First-principles data

At the PET-OMAD-S+D3(BJ) (machine-learned potential) level, YVN$_2$Br$_2$ (R3m) shows a volume of 16.9 Å³ per atom.
According to SevenNet-l3i5 (machine-learned potential), Sr$_2$PbTiO$_6$ (I4/m) has a volume of 13.7 Å³ per atom.
At the LDA level, TaMoSe$_4$ (P2/m) shows a volume of 20.0 Å³ per atom.
At the GFN1-xTB (tight binding) level, Sn$_3$Si$_5$ (Pmm2) shows a volume of 25.5 Å³ per atom.
According to r2SCAN+D3(BJ), CuAlTe$_2$ (copper aluminum ditelluride) (P3m1) (at 2 GPa) has a volume of 26.2 Å³ per atom.
Measurements on unstrained GaP (F-43m) find a volume of 20.24 Å³/atom (diffraction). At the PBEsol level, wurtzite gallium phosphide (-0.75% biaxial strain in the (0001) plane) shows a volume of 19.9 Å³ per atom.
At the LDA level, GeSiO$_4$ (Cmmm) shows a volume of 8.4 Å³ per atom.
At the PBE+D3(BJ)+SOC level, MoReS$_2$Se$_2$ (P-6m2) (+1% uniaxial strain along [1-100]) shows a volume of 18.1 Å³ per atom.
Experimentally, SiO2 (P6222) has a volume of 13.23 Å³/atom (diffraction). At the PET-OMAD-S (machine-learned potential) level, β-quartz silica shows a volume of 13.9 Å³ per atom.
At the PBE level, Fe$_9$Co$_7$ (Pm-3m) (-1.6% uniaxial strain along [110]) shows a volume of 11.4 Å³ per atom.
In the lab, CrSb (P63/mmc) shows a volume of 19.88 Å³/atom (diffraction). According to MACE-MPA-0 (machine-learned potential), NiAs-type chromium antimonide (started as Pnma) has a volume of 21.2 Å³ per atom.
At the PBE level, PdAuSn$_8$ (C222) (-3% biaxial strain in the (100) plane) shows a volume of 24.8 Å³ per atom.